Computed values

compound, space group, functional, remark, computed VBM–CBM gap [eV], observed
BNiV, No. 63, r2SCAN meta-GGA, -, 0.00, -
Au₂InTb₂, No. 127, r²SCAN+rVV10, 4f levels left out, 0.00, -
Ba2PbBi2, Immm, HSE06 hybrid DFT, -, 0.00, -
GdB2O4(OH), P21/c, HSE06 hybrid DFT, -, 6.83, -
Ca4TiN4, P-1, HSE06 hybrid DFT, -, 2.49, -
ordered ZnSe₀.₈S₀.₂, No. 160, HSE06 hybrid DFT, -, 2.37, "ZnSe0.8S0.2 (P63mc): band gap = 2.84 eV (nanostructure, UV-vis absorption edge)"
MnBO3, C2/c, HSE06 hybrid DFT, -, 2.70, -
ordered Mg₀.₅Hg₀.₅F₂, No. 14, HSE06 hybrid DFT, -, 4.28, -
CaSn4Te5, I4/mmm, HSE06 hybrid DFT, -, 0.53, -
chalcopyrite ZnSiP2, I-42d, DD-r²SCANH with spin-orbit coupling, -, 2.08, "band gap = 2.13 eV (chalcopyrite, 300 K, pseudodirect, undoped)"
L21 Co₂GaTi, -, r2SCAN meta-GGA, -, 0.00, -
Ag₂Au₂Zn, No. 12, r2SCAN meta-GGA, -, 0.00, -
AuF₄₈In₈Sc₇, No. 148, HSE06 hybrid DFT, -, 3.13, -
Ge₂Na₄Te₅, No. 2, HSE06 hybrid DFT, -, 1.72, -
tetraarsenic trisulfide (As₄S₃), No. 62, HSE06+D3, -, 2.53, -
Li₂Se₃Sn, No. 9, HSE06 hybrid DFT, -, 2.19, -
CdS₄Sc₂ thiospinel, -, HSE06 hybrid DFT, -, 1.97, "optical gap = 2.3 eV (spinel, optical absorption)"
As₁₆Ba₁₂Na₁₅Rh, No. 8, r²SCANh, -, 0.38, -
hexagonal barium titanium oxide, -, G0W0 with spin-orbit coupling, -, 3.54, "BaTiO3 (perovskite, P4mm): band gap = 3.3 eV (approximate)"
Cd₈Mg₈OSe₁₂Te₃, No. 5, HSEsol, -, 1.88, -
double perovskite Ba₂O₆ScTa, No. 225, HSE06 hybrid DFT, -, 4.68, "band gap = 4.66 eV (powder, diffuse reflectance)"
CsSmTe₃Zn, No. 63, HSE06+D3, 4f levels left out, 1.88, -
ilmenite-type O₃SnTi, -, HSE06 hybrid DFT, -, 1.93, "band gap = 1.82 eV (powder, diffuse reflectance)"
Ba2In5P5, Pnma, HSE06 hybrid DFT, -, 0.86, -